{"compound": "Al4 Hg1 Mn1 Se8", "space_group": "P-4", "method": "r2SCAN+rVV10", "electric field gradient (EFG) V_zz at mercury nuclei [×10²¹ V/m²]": 4.04, "mercury electric field gradient (EFG) asymmetry parameter": 0.00, "magnitude of the Hg quadrupole coupling constant [MHz]": 37.8, "highest zero-field quadrupole resonance frequency of the Hg nuclei [MHz]": 18.9}
{"compound": "LaAu3Sc4O12", "space_group": "Im-3", "system": "197Au Mössbauer spectrum", "method": "DFT (r2SCAN)", "Mössbauer quadrupole splitting of gold [mm/s]": 0.98, "electric field gradient (EFG) V_zz at gold nuclei [×10²¹ V/m²]": 8.01, "gold electric field gradient (EFG) asymmetry parameter": 0.99}
{"compound": "Cl2 O2 W1", "space_group": "Pmc21", "system": "fluorine dopant on an oxygen site (F_O), site 2a at 0 0.49 0.48, in equilibrium with the phases into which the crystal would decompose", "method": "r2SCAN+rVV10 with HSE06 band edges", "remark": "further charges may be stable; Its formation energy is below zero at every Fermi level, so either the crystal takes up this defect in bulk, or a competing phase that would limit it isn't listed", "formation energy for E_F in the middle of the band gap [eV]": -0.91}
{"compound": "Ge1 Ni1 V1", "space_group": "Pnma", "method": "r2SCAN + spin-orbit coupling", "magnetocrystalline anisotropy energy per unit volume [MJ/m³]": 0.027, "magnetocrystalline anisotropy energy [meV per magnetic atom]": 0.0067}
{"compound": "SiO2(100) [P41212]/PtAs2(110) [Pa-3] heterostructure", "method": "r2SCAN+rVV10 with HSE06 band edges", "valence band offset (film relative to the substrate) [eV]": -3.51, "conduction band offset (film relative to the substrate) [eV]": 3.40}
{"compound": "Au1 La2", "space_group": "I4/mcm", "system": "gold-197 Mössbauer spectra", "method": "DFT (r2SCAN)", "Mössbauer quadrupole splitting of gold [mm/s]": 0.79, "electric field gradient (EFG) V_zz at gold nuclei [×10²¹ V/m²]": 7.45, "gold electric field gradient (EFG) asymmetry parameter": 0.00}
{"compound": "Cd1 Ge1 Te4 Tl2", "space_group": "I-42m", "method": "r2SCAN+rVV10", "r.m.s. amplitude of thermal vibration of Tl along the c-axis at T = 298 K [Å]": 0.183, "rms vibrational amplitude of thallium in a direction perpendicular to c at 298 K [Å]": 0.206, "r.m.s. amplitude of thermal vibration of Cd along the c-axis at T = 298 K [Å]": 0.113, "rms vibrational amplitude of cadmium in a direction perpendicular to c at 298 K [Å]": 0.180, "r.m.s. amplitude of thermal vibration of Ge along the c-axis at T = 298 K [Å]": 0.106, "rms vibrational amplitude of germanium in a direction perpendicular to c at 298 K [Å]": 0.130}
{"compound": "Cd0.35Zn0.65SnAs2", "space_group": "I-42d", "system": "random-alloy phase", "method": "hybrid DFT (HSE06)", "calculated E_gap [eV]": 0.57}
{"compound": "Sm2O3", "space_group": "Ia-3", "method": "DFT (r2SCAN)", "formation energy [eV/atom]": -3.72, "measured": "formation enthalpy = -1827 kJ/mol (powder, 298 K, solution calorimetry)"}
{"compound": "TaMoRhPt", "space_group": "Pmmm", "method": "DFT (r2SCAN)", "magnitude of the Mo quadrupole coupling constant [MHz]": 1.55, "highest zero-field quadrupole resonance frequency of the Mo nuclei [MHz]": 0.460, "rhodium electric field gradient (EFG) asymmetry parameter": 0.45, "electric field gradient (EFG) V_zz at platinum nuclei [×10²¹ V/m²]": -5.64, "platinum electric field gradient (EFG) asymmetry parameter": 0.62}
{"compound": "B2 Ni2 Sc1", "space_group": "I4/mmm", "method": "r2SCAN + spin-orbit coupling", "magnetocrystalline anisotropy energy [meV per magnetic atom]": -0.0087}
{"compound": "Al3 B2 Ru4", "space_group": "P4/mmm", "system": "negative charge carriers (e⁻)", "method": "HSE06 + spin-orbit coupling", "thermopower at 600 K for a doping level of 1e+18 cm⁻³ [μV K⁻¹]": 1, "thermopower at 600 K for a doping level of 1e+19 cm⁻³ [μV K⁻¹]": 1, "thermopower at 600 K for a doping level of 1e+21 cm⁻³ [μV K⁻¹]": 1}
{"compound": "Cu2Ga2TeSe3", "space_group": "C2", "method": "DFT (r2SCAN)", "root-mean-square displacement of Cu along one axis at 0 K [Å]": 0.053, "root-mean-square displacement of Ga along one axis at 0 K [Å]": 0.044, "root-mean-square displacement of Te along one axis at 0 K [Å]": 0.038, "root-mean-square displacement of Se along one axis at 0 K [Å]": 0.042}
{"compound": "Co1 Fe7 N2", "space_group": "Fm-3m", "method": "DFT (r2SCAN)", "shear modulus G [GPa]": 25.1, "Young's modulus of elasticity [GPa]": 72.4, "universal anisotropy index A^U": 3.0}
{"compound": "Fe1 I4 Li1", "space_group": "P-42c", "method": "r2SCAN + spin-orbit coupling", "orbital magnetic moment of iodine with spins along c [μB]": 0.033, "orbital moment μ_L of I for spins parallel to the a axis [μB]": 0.032}
{"compound": "Co1 Fe14 Ir1", "space_group": "Cmmm", "method": "r2SCAN + spin-orbit coupling", "magnetocrystalline anisotropy energy per unit volume [MJ/m³]": 0.14, "magnetocrystalline anisotropy energy [meV per magnetic atom]": 0.011, "μ₀H_a [T]": 0.14, "hardness parameter κ": 0.17, "theoretical limit of the magnetic energy product (BH)_max [kJ/m³]": 262}
{"compound": "Au2 Bi1 Ho5", "space_group": "I4/mcm", "system": "gold-197 Mössbauer spectra", "method": "DFT (r2SCAN)", "Mössbauer quadrupole splitting of gold [mm/s]": -2.07, "electric field gradient (EFG) V_zz at gold nuclei [×10²¹ V/m²]": -18.3, "gold electric field gradient (EFG) asymmetry parameter": 0.62}
{"compound": "rhombohedral BaTiO3", "system": "fluorine dopant on an oxygen site (F_O)", "method": "r2SCAN with HSE06 band edges", "remark": "further charges may be stable", "(1+/0) donor level below the conduction band [eV]": 0.37}
{"compound": "Nb(110) on a LiTaO3(11−20) (lithium niobate structure) substrate", "method": "r2SCAN+rVV10", "remark": "this method failed a lab check: a work of adhesion's change between two substrates", "ideal work of separation [J m⁻²]": 2.07, "interfacial work of adhesion (bounded above by 2γ of the metal) [J m⁻²]": 2.07, "angle of contact [degrees]": 100}
{"compound": "O6 Pt1 Sr3 Zn1", "space_group": "R-3c", "system": "cobalt dopant on a zinc site (Co_Zn), in the growth that favours it most", "method": "r2SCAN with HSE06 band edges", "formation energy for E_F in the middle of the band gap [eV]": 0.32}
{"compound": "cubic ScN", "system": "sulfur dopant on a nitrogen site (S_N), in the growth that favours it most", "method": "r2SCAN with HSE06 band edges", "remark": "further charges may be stable", "energy of formation for net charge +1 with the electron chemical potential at the VBM [eV]": 0.06, "energy of formation for net charge 0 with the electron chemical potential at the VBM [eV]": 0.97}
{"compound": "Au1 Hf1 Zn1", "space_group": "P63/mmc", "method": "DFT (r2SCAN)", "electric field gradient (EFG) V_zz at hafnium nuclei [×10²¹ V/m²]": -0.26, "hafnium electric field gradient (EFG) asymmetry parameter": 0.18, "magnitude of the Hf quadrupole coupling constant [MHz]": 21.5, "highest zero-field quadrupole resonance frequency of the Hf nuclei [MHz]": 4.60, "electric field gradient (EFG) V_zz at gold nuclei [×10²¹ V/m²]": -10.9, "gold electric field gradient (EFG) asymmetry parameter": 0.01}
{"compound": "BaHgSnS4", "space_group": "Ama2", "method": "r2SCAN+rVV10", "magnitude of the Hg quadrupole coupling constant [MHz]": 276, "highest zero-field quadrupole resonance frequency of the Hg nuclei [MHz]": 151}
{"compound": "Fe2 Mn1 V3", "space_group": "P4/mmm", "method": "r2SCAN + spin-orbit coupling", "magnetocrystalline anisotropy energy per unit volume [MJ/m³]": 0.079, "magnetocrystalline anisotropy energy [meV per magnetic atom]": 0.0065, "μ₀H_a [T]": 0.71, "hardness parameter κ": 1.12, "theoretical limit of the magnetic energy product (BH)_max [kJ/m³]": 16}